Compound, Space group, Case, observed, Functional, Remark, Bulk modulus K [GPa]
V4CN3, Pm-3m, -, -, GFN1-xTB (tight binding), -, 183
SnC5Si2, P3m1, -, -, PBE, -, 177
Mg2TiHfO6, R3, -, -, PBEsol, -, 163
Li4AgCl5, Immm, -, -, PET-OMat-S (machine-learned potential), -, 33
ScLaSi2O7, C2, -, -, MACE-MPA-0 (machine-learned potential), -, 133
zincblende aluminium arsenide, F-43m, -, bulk modulus 77 GPa (zincblende), r²SCAN, -, 76
Rh, Fm-3m, -, bulk modulus 280.1 GPa (fcc), PBE, -, 263
Mn2ZnS3, C2/m, C2/m site ordering, -, PET-OMat-S (machine-learned potential), not the ground state, 64
HgPbS2, P4/mmm, -, -, PBEsol, -, 66
bcc wolfram, -, -, "bulk modulus 310 GPa (bcc, 298 K)", LDA, -, 336
rocksalt scandium monoantimonide, Fm-3m, -, "bulk modulus 58 GPa (powder, synchrotron X-ray diffraction under pressure)", revTPSS, -, 70
YMn3Nb3Ge6, P6mm, -, -, MACE-MPA-0 (machine-learned potential), -, 130
CsCl-type PdMg, Pm-3m, -, -, r²SCAN, -, 104
Bi2AlFeO6, R3, -, -, SevenNet-l3i5 (machine-learned potential), -, 102
AlIn3AsSb3, R3m, -, -, r²SCAN, -, 50
wurtzite HgTe, P63mc, on the lattice of CdTe, unstrained HgTe (4-coordinated): bulk modulus 42.3 GPa, LDA, -, 50
Ga2PAs, P3m1, lattice fixed to that of In2PAs, -, GFN1-xTB (tight binding), -, 28
In3P2As, P3m1, -, -, PBE, -, 52
LiFe2ZnAs2, P4mm, -, -, MACE-MPA-0 (machine-learned potential), -, 91
In4S3Se3, R32, -, -, r²SCAN, -, 74
Sc2GaN3, I4/mmm, -, -, PBEsol, -, 210
rocksalt barium monotelluride, -, -, bulk modulus 29.4 GPa, PET-OMat-S+D3(BJ) (machine-learned potential), -, 31
2H-SiC, P63mc, -, "SiC (cubic, F-43m): bulk modulus 210 GPa (293 K, polycrystal average from single-crystal data)", optB88-vdW, -, 212
L12 NbRu3, -, -, -, MACE-MPA-0 (machine-learned potential), -, 248
Ga4SbAs3, P-43m, -, -, PET-MAD-S 1.6 (machine-learned potential), -, 59
Ga2AlSb3, P3m1, -, -, SevenNet-l3i5 (machine-learned potential), -, 31
TiMoNi4, F-43m, -, -, PET-OMat-S (machine-learned potential), -, 197
BAl2NP2, P3m1, -, -, PET-MAD-S 1.6+D3(BJ) (machine-learned potential), -, 121
ScCu2InO4, P2/m, -, -, PBE, -, 126
PtPd3Si4, R3, -, -, MACE-MPA-0 (machine-learned potential), -, 122
Hf4S7Se, R3m, -, -, PBE, -, 42
Mg3Bi, Pm-3m, lattice fixed to that of Mg3Sb, -, r²SCAN, -, 56